First-principles data

Task: estimate the optB88-vdW result for Lu2Si2O7 (space group C2/m) (+1% biaxial strain in the (001) plane).
Answer: volume 12.8 Å³ per atom
Experiment gives unstrained Lu2Si2O7 (C2/m) a volume of 12.51 Å³/atom (293 K, diffraction).

Task: estimate the RPBE result for pyrite-type Bi<sub>2</sub>Pt (space group Pa-3, cubic).
Answer: electronic DOS in a window of about ±0.4 eV centered on the Fermi energy 0.359 states/eV per atom

Q: What does DFT-PBEsol give for wurtzite ClLi (+0.8% uniaxial strain along [0001])?
A: The calculated direct band gap is 5.757 eV.
Measurements on unstrained ClLi (NaCl structure, Fm-3m) find a band gap of 9.3 eV.

Q: What does PW91 give for C15 HfNi2 (space group Fd-3m)?
A: The volume is 13.9 Å³ per atom.
As measured, HfNi2 (Fd-3m) has a volume of 13.72 Å³/atom (diffraction).

Task: estimate the DFT-PBEsol result for InGa2AlSe6 (space group R3).
Answer: volume 22.1 Å³ per atom

Q: What does DFT-PBE give for rhombohedral AlGaNP (space group R3m, rhombohedral)?
A: The volume is 15.7 Å³ per atom.

Task: estimate the DFT-PBE result for monoclinic AlCuO<sub>8</sub>W<sub>2</sub> (space group P2, monoclinic).
Answer: volume 10.7 Å³ per atom

Q: What does optB86b-vdW give for rhombohedral CoOPtSe (space group R3m, rhombohedral)?
A: The volume is 13.9 Å³ per atom.